First-principles data

trigonal ordered Cd0.5Zn0.5O(20-21) surface in No. 156 by r²SCAN (remark: may be polar) -> surface energy σ 0.96 J/m²
hexagonal RuOs3 in No. 194 by r²SCAN -> theoretical density 20.10 g/cc, ΔE vs. competing phases 0 meV/atom, cohesive energy 7.67 eV/atom, N(E_F) 0.61 per eV per atom
RbK3Hg4Sb4Te10Se2 in P1 by G0W0 with spin-orbit coupling -> theoretical bandgap 1.86 eV
tetragonal CdIn2GeN4 in No. 121 by r2SCAN+rVV10 -> formation energy from the elements -0.15 eV/atom
rhombohedral GeSe in No. 166 by r2SCAN+rVV10 -> volume 24.7 Å^3/atom; vs experiment: GeSe (Pnma): volume = 22.91 Å³/atom (diffraction)
monoclinic La4In2O9 in No. 14 by r²SCAN -> theoretical density 5.84 g/cc, ΔE vs. competing phases 84 meV/atom, cohesive energy 6.08 eV/atom
cubic Sc4Rh3Ir(321) surface in No. 229 by r²SCAN -> surface energy σ 2.01 J/m²
rhombohedral InTaO3 in No. 148, element: O by HSE06, with a core hole and no reference -> site-averaged oxygen 1s XPS binding energy by the HSE06 core-hole method 529.85 eV
K2LiCoH6 in Pnnm by r2SCAN+rVV10 -> shear modulus μ 16 GPa, Young's modulus 39 GPa
WC-type HfS(0001) surface by r²SCAN -> surface energy σ 1.77 J/m²
hexagonal LiGa3SnP4 in No. 186 by r2SCAN+rVV10 -> formation energy from the elements -0.45 eV/atom
orthorhombic Cs2NiO4 in No. 62, temperature: 600, bands: hse06, carriers: holes, doping: 19 by strained cells' levels (r2SCAN, without spin-orbit coupling) -> deformation potential constant for holes 0.6 eV
W6MoRe2O24F3 in C2/m by r²SCAN -> width of the transparency window above the lowest plasmon 0.79 eV, hyperbolic bandwidth 0.22 eV, chroma √(a*² + b*²) 30, CIE L* 42, a* 30, CIELAB b* -2
tetragonal CdGa2SiP4 in No. 82, temperature: 300 by Boltzmann equation in PET-MAD, on a structure that the potential relaxed and DFT didn't -> mean lattice thermal conductivity κ_L at 300 K (BTE, machine learning potential) 17.79 W/(m·K), largest principal value of the lattice thermal conductivity tensor at 300 K (machine learning interatomic potential, phonon BTE) 18.81 W/(m·K), lattice contribution to the thermal conductivity at 300 K, minimized over direction (Boltzmann equation, ML interatomic potential) 15.74 W/(m·K), max/min LTC anisotropy at 300 K (MLIP-BTE) 1.19, orientation-averaged phonon thermal conductivity at 300 K excluding phonon-isotope scattering (BTE with MLIP force constants) 18.38 W/(m·K), mean relative phonon linewidth at 300 K (BTE, machine-learning potential) 0.81 %
trigonal CsHo2Te3 in No. 164 by r2SCAN, from the Fermi surface -> mean intraband plasma frequency 2.78 eV
schafarzikite-type ZnSb2O4 by r²SCAN -> theoretical density 5.68 g/cc, ΔE vs. competing phases -8 meV/atom, cohesive energy 4.04 eV/atom